| crystal | symmetry | system | theory | result | expt. |
|---|---|---|---|---|---|
| RbNa$_2$Th$_2$Mg$_4$P$_4$N$_2$F | I4/mmm | - | r²SCAN+rVV10 | heat of formation -1.39 eV atom⁻¹ | - |
| Nb4KrF22 | P-1 | - | r²SCAN+rVV10 | density 3.45 g cm⁻³; cohesive energy E$_c$ 4.71 eV atom⁻¹ | - |
| ScTa$_5$C$_6$(131) surface | C2/m | - | r2SCAN meta-GGA | surface formation energy 1.71 J m-2 | - |
| KGa2RuO6 | Cmcm | - | r²SCAN+rVV10 | net spin moment 0.00 Bohr magnetons per atom | - |
| W$_2$O$_3$(PO$_4$)$_2$ | Pnma | - | r²SCAN+U | theoretical direct band gap 3.41 eV | - |
| CuInW$_2$O$_8$ | C2/c | - | HSE06 hybrid DFT | theoretical band-gap energy 2.14 eV | - |
| Al$_8$As$_6$S$_3$(130) surface | Cmc2$_1$ | - | r²SCAN+rVV10 | surface formation energy 0.76 J m-2 | - |
| BaNb$_2$O$_6$ | Pbam | - | r²SCANh | theoretical band-gap energy 3.95 eV | BaNb2O6 (C2221): band gap 3.77 eV (powder, diffuse reflectance) |
| SnClF3 | I41/a | compare: mixture | BEEF-vdW | formation energy calculated with the BEEF-vdW functional -2.104 eV atom⁻¹; BEEF-vdW ensemble spread in E$_{form}$ 0.164 eV atom⁻¹; ensemble error estimate for the energy with respect to the mixture of competing phases 30 meV atom⁻¹; fraction of ensemble samples in which its formation from the competing phases is energetically favourable 8 % | - |
| Cu$_3$HfTa$_3$O$_{12}$ | R$\bar{3}$ | - | r2SCAN meta-GGA | heat of formation -2.49 eV atom⁻¹ | - |
| spinel CoCr$_2$O$_4$ | - | - | HSE06 hybrid DFT | theoretical direct band gap 3.91 eV; density 5.22 g cm⁻³; energy above the lowest-energy combination of other phases -87 meV atom⁻¹ | band gap 2.5 eV (single crystal, 10 K, optical conductivity onset from reflectivity), density 5.14 g/cm³ (298 K) |
| MgMoN$_2$ | P6$_3$/mmc | - | r2SCAN meta-GGA | density 6.39 g cm⁻³; energy above the lowest-energy combination of other phases -222 meV atom⁻¹; cohesive energy E$_c$ 5.30 eV atom⁻¹ | - |
| InSnS$_2$Cl | Pnma | - | r²SCAN+rVV10 | theoretical band-gap energy 1.61 eV | - |
| Zr$_4$Fe$_3$RuGe$_4$(100) surface | P$\bar{4}$2m | - | r2SCAN meta-GGA | work function φ 4.02 eV | - |
| BeGaAlGeN$_4$ | I$\bar{4}$ | - | r2SCAN meta-GGA | heat of formation -0.93 eV atom⁻¹ | - |
| antifluorite Rh$_2$As(100) surface | - | - | r²SCAN+rVV10 | surface formation energy 2.09 J m-2 | - |